- WMo₂ (P3̄m1, no. 164), +2.4% (0001) biaxial strain: PBEsol volume 15.9 Å3/atom
- CsGeCl₃ (R3m, no. 160): PBEsol+D3 (remark: doubtful: this method may have relaxed the cell to another structure than the given one) volume 28.5 Å3/atom
- MgCl₂ (Ibam, no. 72): PBE+D3(BJ) volume 25.5 Å3/atom [measured: MgCl2 (P-3m1): volume = 22.68 Å³/atom (diffraction)]
- WSiC₂ (Pm, no. 6), +0.5% axial strain in the [010] direction: SevenNet-l3i5 (machine-learned potential) volume 11.7 Å3/atom
- rhombohedral BaTiO₃: revPBE volume 13.9 Å3/atom [measured: volume = 12.84 Å³/atom (diffraction)]
- TaMoC2 (P-3m1): revTPSS volume 11.0 Å3/atom
- Sc₂AlGaN₄ (P1̄, no. 2), P1̄ ordering, 60% unlike pairs: AM05 volume 10.2 Å3/atom
- Ba₂TiZrO₆ (P4/mmm, no. 123): SevenNet-0 (machine-learned potential) volume 14.3 Å3/atom
- Ba₂SiN₂Cl₂ (C2/m, no. 12): PBE volume 26.8 Å3/atom
- Hf₃Al₃C₅ (P6₃/mmc, no. 194), -2% (0001) biaxial strain: r2SCAN volume 11.5 Å3/atom
- cubic perovskite LaCuO₃, initial space group: Pm-3m: SevenNet-l3i5 (machine-learned potential) volume 11.6 Å3/atom [measured: LaCuO3 (P4/mmm): volume = 11.59 Å³/atom (diffraction)]
- Ga₂SeS (P6̄m2, no. 187): LDA volume 22.2 Å3/atom
- Sr₂RuSnO₆ (P4/mmm, no. 123), under 4 GPa pressure: PBE (remark: not the ground state) volume 12.9 Å3/atom
- hexagonal MoSi₂: LDA volume 13.0 Å3/atom [measured: MoSi2 (I4/mmm): volume = 13.42 Å³/atom (diffraction)]
- CoAl₂ (P3̄m1, no. 164), spin-polarized, FM: PBE volume 13.7 Å3/atom
- Cu₄Al₃GaO₈ (P3̄m1, no. 164): PBEsol volume 10.2 Å3/atom
- CaCu2Si2 (I4/mmm), at 6 GPa: PET-MAD-S 1.6 (machine-learned potential) volume 15.1 Å3/atom [measured: CaCu2Si2 (I4/mmm) at ambient pressure: volume = 16.32 Å³/atom (diffraction)]
- Cs₂SnPbBr₃Cl₃ (Pmmm, no. 47): PBEsol volume 37.0 Å3/atom
- HfSiO4 (P-4m2), at 20 GPa: PET-OMAD-S (machine-learned potential) volume 9.0 Å3/atom [measured: HfSiO4 (I41/amd) at ambient pressure: volume = 10.73 Å³/atom (diffraction)]
- AlGa₅N₆ (P3m1, no. 156): r2SCAN volume 11.5 Å3/atom
- hexagonal-diamond Ge: Tersoff (force field) volume 22.6 Å3/atom [measured: Ge (Fd-3m): volume = 22.63 Å³/atom (298 K, diffraction)]
- Ru₇Co (P4/mmm, no. 123): GFN1-xTB (tight binding) volume 13.5 Å3/atom
- Al₂InGa₃N₃Sb₃ (P31m, no. 157): r2SCAN volume 19.9 Å3/atom
- Pb₆OTe₅ (C2/m, no. 12), +1.2% (001) biaxial strain: GFN1-xTB (tight binding) volume 27.1 Å3/atom